Computed values

Compound & Symmetry & Case & Functional & Remark & Mean atomic volume [Å³ per atom] & measured \\
\hline
WAlO$_4$ & Cmmm, no. 65 & -3% [001] uniaxial strain & rMS-RPBEl & - & 10 & unstrained WAlO4 (C2/m): volume 9.78 Å³/atom (diffraction) \\
RbCaAuS2 & Cmme & - & r2SCAN & - & 30 & - \\
Cs$_2$HgClBr$_3$ & Immm, no. 71 & biaxially strained by -1% in the (100) plane & r²SCAN+rVV10+SOC & - & 37 & - \\
SrGa2B2N & I4/mmm & at 5 GPa & PET-OMat-S (machine-learned potential) & - & 13 & - \\
Mg$_2$Hg$_2$ZnS$_5$ & R3m, no. 160 & biaxially strained by -1.5% in the (11$\bar{2}$0) plane & PBEsol & - & 23 & - \\
ordered ScGa$_{0.5}$Al$_{1.5}$ & Pmm2, no. 25 & - & PBEsol & - & 18 & - \\
SrCuSeF & P4/nmm & +1% uniaxial strain along [110] & r2SCAN & - & 18 & unstrained SrCuSeF (P4/nmm): volume 18.25 Å³/atom (diffraction) \\
Ru$_2$CuAl$_3$ & P4/mmm, no. 123 & - & HISS & - & 13 & - \\
Ru$_3$As$_{10}$P$_2$ & P$\bar{1}$, no. 2 & - & HSE06 & - & 18 & - \\
ZrAuLi & I4mm, no. 107 & - & SevenNet-0 (machine-learned potential) & doubtful: it relaxed to a cell whose proportions differ from the given one's by over 8% & 18 & - \\
HfAuCu4 & F-43m & at 2 GPa & PET-OMat-S (machine-learned potential) & - & 14 & - \\
Zr$_2$NbC$_2$ & C2/c, no. 15 & - & PET-OMat-S (machine-learned potential) & - & 15 & - \\
ordered SnS$_{0.5}$Te$_{1.5}$ & Cm, no. 8 & - & rVV10 & - & 35 & - \\
Mg$_3$Hg$_3$Se$_5$Te & P3m1, no. 156 & - & PBEsol & - & 28 & - \\
BeCd3Se2Te2 & C2 & - & r2SCAN & - & 28 & - \\
NO$_2$ & P$\bar{1}$, no. 2 & under 8 GPa & r²SCAN+D4 & - & 10 & NO2 (P21/c) at ambient pressure: volume 13.54 Å³/atom (228 K, diffraction) \\
SrBi$_2$Sc$_2$O$_7$ & R32, no. 155 & - & PBEsol & - & 18 & - \\
Tl$_2$Au$_2$Se$_3$S & Amm2, no. 38 & +1.2% [010] uniaxial strain & r2SCAN & - & 27 & - \\
Sn$_2$Mn$_2$S$_3$Te & Pm, no. 6 & - & MACE-MPA-0 (machine-learned potential) & - & 27 & - \\
ordered Sr$_{0.5}$Ca$_{0.5}$Cu & Fm$\bar{3}$m, no. 225 & - & optPBE-vdW & - & 25 & - \\
Ti$_2$IrAl$_3$ & R$\bar{3}$m, no. 166 & - & r2SCAN & - & 15 & - \\
NiTe$_5$ & Cmmm, no. 65 & under 1.5 GPa & r²SCAN+rVV10 & - & 28 & - \\
ordered Ge$_{0.25}$Si$_{0.75}$ & P$\bar{4}$m2, no. 115 & - & GFN1-xTB (tight binding) & - & 23 & - \\
Sn$_2$TaSb$_3$O$_{12}$ & P1, no. 1 & - & MACE-MPA-0 (machine-learned potential) & - & 14 & - \\
VSnS$_2$Se$_2$ & P$\bar{3}$m1, no. 164 & biaxially strained by +2% in the (0001) plane & rVV10 & - & 23 & - \\
ordered Hg$_{0.6}$Zn$_{0.4}$Te & R3m, no. 160 & - & PBEsol & - & 32 & - \\
La$_3$Au & P4/mmm, no. 123 & - & PET-OMat-S (machine-learned potential) & - & 32 & - \\
Ba$_2$ZrSnO$_6$ & I4/m, no. 87 & - & rigid-ion Morse (force field) & - & 14 & - \\
B$_4$P$_3$Sb & P3m1, no. 156 & +1% [1$\bar{1}$00] uniaxial strain & GFN1-xTB (tight binding) & - & 13 & - \\
Be2Mg2STe3 & P-4m2 & - & vdW-DF3-opt1 & - & 25 & - \\
MoGa$_2$Al & I4/mmm, no. 139 & - & TM & - & 15 & - \\
Ta$_2$O$_3$ & C2/c, no. 15 & - & PBEsol & - & 11 & - \\